First-principles data

Calculations on Y4VP2Se (P2/m) with MACE-MPA-0 (machine-learned potential) yield a volume of 24.2 Å³/atom.

With PET-MAD-S 1.6+D3(BJ) (machine-learned potential), we obtain for Mg4Na2Cs2As3P (I4mm, no. 107) a volume of 27.5 Å³/atom.

With r²SCAN+SOC, we obtain for Cu3Pt2Ba (P6/mmm, no. 191) a volume of 17.8 Å³/atom.

Calculations on SrMgAg2AlIn (C2/m) with GGA-PBEsol yield a volume of 23.0 Å³/atom.

In experiments on BaS3 (P21212), the volume is 24.16 Å³/atom (diffraction). With GGA-PBEsol, we obtain for barium trisulfide (Aea2, no. 41) a volume of 27.1 Å³/atom.

Calculations on RuTa2 (I4/mcm, no. 140) with r²SCAN yield a volume of 17.1 Å³/atom.

With r²SCAN+rVV10, we obtain for Al4V3MnY2C2 (Fmmm, no. 69) (remark: not the ground state) a volume of 15.5 Å³/atom.

With WC, we obtain for NbTaAsP (Pmm2, no. 25) a volume of 16.4 Å³/atom.

Calculations on CuCo2Ti3 (P4/mmm, no. 123) (+3% biaxial strain in the (001) plane) with GGA-PBEsol yield a volume of 13.3 Å³/atom.

Calculations on Mo2V3 (R-3m, no. 166) (at 6 GPa) with r²SCAN yield a volume of 13.8 Å³/atom.

With GGA-PBEsol, we obtain for Zn2RhTa (P4mm, no. 99) a volume of 14.6 Å³/atom.

With HSE06+D3(BJ), we obtain for Re2S3Te (Pm) a volume of 18.5 Å³/atom.